Computed values

Mo3TlTe3 (P63/m), -1.6% uniaxial strain along [0001] | PBEsol | a-axis lattice constant 9.480 angstrom | cell parameter along the c axis 4.489 angstrom | ρ 8.319 g/cm3 | average distance from each atom to its closest neighbor 2.844 angstrom | minimum distance from Te to its nearest neighbors 2.819 angstrom | distance from Te to its farthest first-shell neighbor 2.835 angstrom [measured: unstrained Mo3TlTe3 (P63/m): a = 9.434 Å]
F7 Li2 Mn1 Sc1 (#74) | PBE+U | a-axis lattice constant 7.777 angstrom | unit cell dimension b 10.79 angstrom | cell parameter along the c axis 7.136 angstrom
S9 Se1 Sn4 V1 (#156), (0001) biaxial strain, ε = -2.4% | PBE+D3(BJ) | a-axis lattice constant 3.522 angstrom | cell parameter along the c axis 29.39 angstrom | ρ 4.698 g/cm3 | average distance from each atom to its closest neighbor 2.523 angstrom | minimum distance from V to its nearest neighbors 2.385 angstrom | distance from V to its farthest first-shell neighbor 2.555 angstrom
Ga5 In3 Se7 Te1 (#8), (100) biaxial strain, ε = +0.8% | PBE+D3(BJ) | a-axis lattice constant 33.27 angstrom | unit cell dimension b 3.932 angstrom | cell parameter along the c axis 6.817 angstrom | ρ 5.225 g/cm3 | average distance from each atom to its closest neighbor 2.525 angstrom | minimum distance from Te to its nearest neighbors 2.642 angstrom
rhombohedral Sb (R-3m), +1% biaxial strain in the (0001) plane | PBEsol | a-axis lattice constant 4.368 angstrom | cell parameter along the c axis 10.92 angstrom | ρ 6.722 g/cm3 | average distance from each atom to its closest neighbor 2.944 angstrom | minimum distance from Sb to its nearest neighbors 2.944 angstrom | distance from Sb to its farthest first-shell neighbor 3.295 angstrom [measured: unstrained Sb (A7, R-3m): a = 4.307, c = 11.273 Å (299 K); unstrained Sb (grey, R-3m): density = 6.69 g/cm³]
Ho4 Ni2 Pt5 Si2 (#55) | PBE | a-axis lattice constant 6.788 angstrom | unit cell dimension b 16.87 angstrom | cell parameter along the c axis 4.022 angstrom
In1 Ni2 Ti2 (#136) | PBE | a-axis lattice constant 6.932 angstrom | cell parameter along the c axis 6.245 angstrom [measured: a = 6.943, c = 6.232 Å (powder, X-ray diffraction)]
Rh1 Ru3 (#25) | r²SCAN | a-axis lattice constant 2.706 angstrom | unit cell dimension b 4.281 angstrom | cell parameter along the c axis 4.691 angstrom | ρ 12.41 g/cm3 | average distance from each atom to its closest neighbor 2.647 angstrom